Computed values

Q: What does PBE+D3(BJ) give for 1T-SnSe$_2$ (No. 164)?
A: The atomic volume is 25.6 Å³/atom.
Experiment gives it a volume of 25.73 Å³/atom (diffraction).

Q: What does SevenNet-l3i5 (machine-learned potential) give for CoMnLa$_2$Ge$_2$ (No. 115)?
A: The formation energy from the elements is -0.57 eV per atom.

Task: estimate the PBE0@PBE result for a sheet of Sb$_2$Se$_3$ (parallel-stacked bilayer, Se on top of Sb).
Answer: calculated band gap 0.98 eV

Task: estimate the rigid-ion Morse (force field) result for SnZrSrBaO$_6$ (No. 99) (superlattice with a 1 + 1 repeat).
Answer: Voigt–Reuss–Hill shear modulus 97.41 GPa, aggregate Young's modulus Y (VRH) 244.8 GPa, frequency of the highest optical mode at Γ in the computed cell 882.1 cm⁻¹, ν$_H$ 0.256, longitudinal sound velocity v$_l$ (polycrystalline) 6.918 km s⁻¹ and polycrystalline transverse sound velocity 3.960 km s⁻¹

Task: estimate the LDA (VWN) result for CoMnP$_4$ (No. 10).
Answer: DOS within ~0.4 eV of E$_F$ 0.432 states/eV per atom and highest spin moment of any atom 0.000 Bohr magnetons

Task: estimate the GFN1-xTB (tight binding) result for zinc-blende GaP (F-43m).
Answer: atomic volume 22.5 Å³/atom
As measured, it has a volume of 20.24 Å³/atom (diffraction).

Q: What does DFT-PBEsol give for GaAlPAs (No. 115) (superlattice with a 4 + 4 repeat)?
A: The atomic volume is 21.5 Å³/atom.

Task: estimate the r²SCAN+D3(BJ)-ATM result for Ta$_2$LiKO$_6$ (No. 146) (remark: doubtful).
Answer: hole effective mass (harmonic mean over directions) 1.977 m₀

Task: estimate the PBE+D3(BJ) result for a sheet of ZrCl (two monolayers stacked with a 180° twist, chlorine above zirconium) (remark: doubtful).
Answer: DOS within ~0.2 eV of E$_F$ 0.244 states/eV per atom

Task: estimate the DFT-r2SCAN result for AlSbO3 (Pm-3m).
Answer: formation energy from the elements -1.98 eV per atom

Q: What does DFT-PBEsol give for Zn$_4$Ni$_2$PtPd (No. 47) (superlattice with a 2 + 2 repeat)?
A: The DOS within ~0.4 eV of E$_F$ is 0.304 states/eV per atom.

Task: estimate the PBE+D3(BJ) result for orthorhombic SiS2 (Ibam).
Answer: ⟨ε$_∞$⟩ 4.287 and n$_{avg}$ (long-wavelength limit, mean over directions) 2.071

Task: estimate the HSEsol result for a sheet of WS$_2$ (two monolayers stacked with a 180° twist, sulfur above tungsten).
Answer: calculated band gap 1.92 eV

Task: estimate the SevenNet-0 (machine-learned potential) result for WMoCo6 (P-6m2).
Answer: compression modulus 269 GPa

Task: estimate the DFT-PBEsol result for ordered Mo$_{0.5}$W$_{0.5}$N (No. 156) (superlattice with a 4 + 4 repeat).
Answer: formation energy from the elements -0.52 eV per atom

Q: What does MACE-MPA-0 (machine-learned potential) give for SnHfBaSrO$_6$ (No. 99) (superlattice with a 1 + 1 repeat)?
A: The Debye temperature from elastic wave velocities is 481.1 K.

Q: What does DFT-PBEsol give for HfZrW2C2 (P3m1) (1 + 1 superlattice)?
A: The formation energy from the elements is -0.43 eV per atom.

Task: estimate the HSE06@PBE result for a sheet of InS.
Answer: calculated band gap 2.70 eV

Task: estimate the PBE+D3(BJ) result for a sheet of AsSbSe2Te.
Answer: lattice parameter a 3.950 Å, avg. NN distance r$_{NN}$ 2.769 Å and thickness between the outermost atoms 6.960 Å

Q: What does DFT-r2SCAN give for Rh2SiGe (Pmc21) (3 + 3 superlattice)?
A: The DOS within ~0.4 eV of E$_F$ is 0.348 states/eV per atom.

Q: What does PBE+D3(BJ) give for WNbS$_2$Se$_2$ (No. 6)?
A: The DOS within ~0.4 eV of E$_F$ is 0.443 states/eV per atom.

Q: What does DFT-PBE give for SrTiO3 (P4mm)?
A: The lattice parameter a is 3.928 Å, the cell length c is 3.987 Å, the theoretical density is 4.952 g cm⁻³, the avg. NN distance r$_{NN}$ is 2.072 Å and the mean separation ⟨d⟩ between strontium and its 12 closest neighbors is 2.794 Å.
Experimentally, SrTiO3 (cubic perovskite, Pm-3m) has a density of 5.118 g/cm³ (ceramic, X-ray (theoretical) density from measured unit cell volume, X-ray diffraction).

Task: estimate the DFT-PBE result for CsK3Cd2Hg2Sb4 (P2/m) (2 + 2 superlattice).
Answer: mean separation ⟨d⟩ between mercury and its 3 closest neighbors 2.835 Å and mean separation ⟨d⟩ between cadmium and its 3 closest neighbors 2.834 Å

Task: estimate the DFT-PBE result for rhombohedral In2AlGaO6 (R3, rhombohedral) (1 + 1 superlattice).
Answer: theoretical density 6.353 g cm⁻³, avg. NN distance r$_{NN}$ 1.976 Å, lattice parameter a 5.265 Å, cell length c 13.80 Å, mean separation ⟨d⟩ between aluminum and its 6 closest neighbors 1.964 Å and mean separation ⟨d⟩ between gallium and its 6 closest neighbors 2.053 Å

Q: What does PBE+D3(BJ) give for Mo$_2$S$_2$TeSe (No. 160) (superlattice with a 2 + 2 repeat) (remark: doubtful: the gap is so narrow that the bands may be inverted)?
A: The CBM effective mass is 0.66 m₀.

Task: estimate the DFT (LDA) result for PtPdTe2S2 (Pm).
Answer: DOS within ~0.4 eV of E$_F$ 0.353 states/eV per atom

Q: What does revPBE give for ordered Al$_{0.5}$Ga$_{0.5}$P (No. 115) (superlattice with a 3 + 3 repeat) (remark: doubtful)?
A: The CBM effective mass is 0.36 m₀.

Task: estimate the DFT-PBE result for monoclinic Pb2 S1 Se1 Sn2 Te2 (Pm) (1 + 1 superlattice).
Answer: atomic volume 31.0 Å³/atom

Task: estimate the DFT-PBE result for SnInCuAg$_5$ (No. 6) (superlattice with a 2 + 2 repeat).
Answer: calculated band gap 0.00 eV

Q: What does MACE-MPA-0+D3(BJ) (machine-learned potential) give for HfSiC2 (P63mc)?
A: The Voigt–Reuss–Hill shear modulus is 18.80 GPa, the aggregate Young's modulus Y (VRH) is 54.38 GPa, the C$_{11}$ is 218.6 GPa, the C$_{12}$ is 143.4 GPa, the C$_{13}$ is 120.0 GPa and the C$_{33}$ is 321.0 GPa.

Q: What does DFT-PBE give for Ni$_2$CoFeMn (No. 7) (superlattice with a 2 + 2 repeat)?
A: The formation energy from the elements is 0.05 eV per atom.

Task: estimate the revPBE result for Cr (Im-3m).
Answer: DOS within ~0.4 eV of E$_F$ 0.722 states/eV per atom